ScRh₄Al₃ in Pmmm, orthorhombic by WC (remark: doubtful: it includes the strain energy of another functional's geometry) => heat of formation -1.1 eV per atom
La₂FeIr₄Si₃ in P-4m2, tetragonal by DFT (PBEsol) (remark: not the ground state) => c13 134.7 GPa, c33 259.6 GPa, c44 74.34 GPa, maximum atom-resolved spin moment 2.370 μ_B, ν (Hill average) 0.323, polycrystalline longitudinal sound velocity 4.882 km/s
Ta₆CrOsRu₄ in Immm, orthorhombic by HSE06 hybrid DFT => volume per atom 15 Å³ per atom
W₂PdPtNi₂ in P4mm, tetragonal by DFT (PBEsol) => K0 271 GPa
NbWAl₁₀ in P312, trigonal by PET-OMat-S (machine-learned potential) => volume per atom 16 Å³ per atom
LaSF in P4/nmm, +1% biaxial strain in the (001) plane by GW (G0W0 from PBE) => theoretical band-gap energy 2.8 eV; vs lab value: unstrained LaSF (P4/nmm): band gap = 2.71 eV (powder, diffuse reflectance)
Sc₂NiAl₃ in R-3m, rhombohedral by r2SCAN meta-GGA => ρ_calc 3.824 g/cm³, ⟨dNN⟩ 2.705 Å, cell length a 5.285 Å, lattice constant c 12.36 Å, average distance from the Sc site to its 16 nearest neighbors 3.086 Å
Zr₄Ti₂WBi in Amm2, orthorhombic by HSE06 hybrid DFT => theoretical band-gap energy 0.0 eV
C₁₂H₆N₂O₂S in P2₁/c, monoclinic by HSE06+D3 => volume per atom 11 Å³ per atom; vs lab value: volume = 10.99 Å³/atom (120 K, diffraction)
KBa₂O₆I in R-3, rhombohedral by HLE16 => average high-frequency dielectric constant 2.941, isotropically averaged refractive index n(λ → ∞) 1.715, birefringence (ne − no) 0.001
MgRuCo₂C in P4/mmm, tetragonal, ε_biax = +3% in the (001) plane by r2SCAN meta-GGA (remark: doubtful: the cell isn't fully relaxed) => volume per atom 12 Å³ per atom
HfVO₄ in P-42₁m, tetragonal by r2SCAN meta-GGA => net magnetic moment μ 0.2 μB/atom
Ba₂GaBi₂ in Cmc2₁, orthorhombic by PET-MAD-S 1.6 (machine-learned potential) => heat of formation -0.9 eV per atom
MoAg in Pm-3m, cubic by TPSS (remark: doubtful: it includes the strain energy of another functional's geometry) => relative energy vs. the Pmma polymorph 453.2 meV atom⁻¹
Pb₂HgSe₃ in Immm, orthorhombic by vdW-DF-C09 => heat of formation -0.5 eV per atom
PuIr₂Si₂ in P4/nmm, tetragonal by r2SCAN meta-GGA (remark: not the ground state) => electronic density of states near the Fermi level (within about 0.2 eV) 0.726 states/eV per atom, spin polarisation in the vicinity of the Fermi level 33.30 %, maximum atom-resolved spin moment 4.832 μ_B
ZnGeTe in P3m1 by DFT-LDA => volume per atom 21 Å³ per atom
Rb₂CaHgF₆ in Fm-3m, cubic by r2SCAN meta-GGA => electron effective mass m* 0.69 m₀
V₇Rh in I4/mmm, tetragonal, ε_biax = -3% in the (001) plane by DFT (PBEsol) => energy difference ΔE with respect to the unstrained lattice 28.61 meV atom⁻¹, avg. in-plane stress (+ = tension) -12.47 GPa
B1 BeO by DFT-LDA => hole effective mass (harmonic mean over directions) 0.943 m₀, Voigt–Reuss–Hill shear modulus 178.0 GPa, Young's modulus (Voigt–Reuss–Hill average) 437.7 GPa, c11 369.0 GPa, c12 220.0 GPa; vs lab value: BeO (P63mc): shear modulus = 162 GPa, Young's modulus = 380 GPa (ceramic, 298 K)
SrMg₄Ag₅ in P4/mmm, tetragonal by PET-OMat-S (machine-learned potential) => Voigt–Reuss–Hill shear modulus 21.78 GPa, Young's modulus (Voigt–Reuss–Hill average) 57.18 GPa, c11 61.93 GPa, c12 43.42 GPa, c13 41.86 GPa, c33 82.57 GPa
Sc₆Pd₂Ga₃Sn in I4mm, tetragonal by MACE-MPA-0 (machine-learned potential) => heat of formation -0.7 eV per atom
MnCo₃ in P6₃/mmc, hexagonal, ε_biax = +2% in the (0001) plane by MACE-MPA-0 (machine-learned potential) => volume per atom 12 Å³ per atom
AlBN₂ in P3m1, trigonal by LAK => volume per atom 8 Å³ per atom
Ba2WO5 in Pnma, +1.5% biaxial strain in the (001) plane by HSE06 hybrid DFT => volume per atom 16 Å³ per atom
normal spinel MgAl₂O₄, -1.5% strain applied along the [111] axis by HSE06 hybrid DFT (remark: doubtful: the k-mesh, or the interpolation on it, may be too coarse) => photon energy at which the absorption coefficient reaches 10 μm⁻¹ 7.644 eV
VFe8 in I4/mmm, -1.5% biaxial strain in the (001) plane by MACE-MPA-0 (machine-learned potential) => volume per atom 12 Å³ per atom
ordered In₀.₇₅Ga₀.₂₅As₀.₅Sb₀.₅ in Pmm2, orthorhombic by GAM => heat of formation -0.1 eV per atom
NbCo₃NiAg in Cm, monoclinic, Cm-type order, 33% pairs of dissimilar atoms by r2SCAN meta-GGA (remark: doubtful) => volume per atom 13 Å³ per atom
ZrNi₂Si in P6₃/mmc, hexagonal by DFT (PBEsol) (remark: doubtful: the differences between the cells may be largely numerical noise or rounding) => electronic density of states near the Fermi level (within about 0.2 eV) 0.692 states/eV per atom
Mg₂AgAlTe₄ in I-42m, tetragonal, ε_biax = -0.5% in the (100) plane by DSH => theoretical minimum direct band gap 2.967 eV
Sr10N4SeS3 in P1, -3% biaxial strain in the (010) plane by r2SCAN meta-GGA => electron effective mass m* 0.32 m₀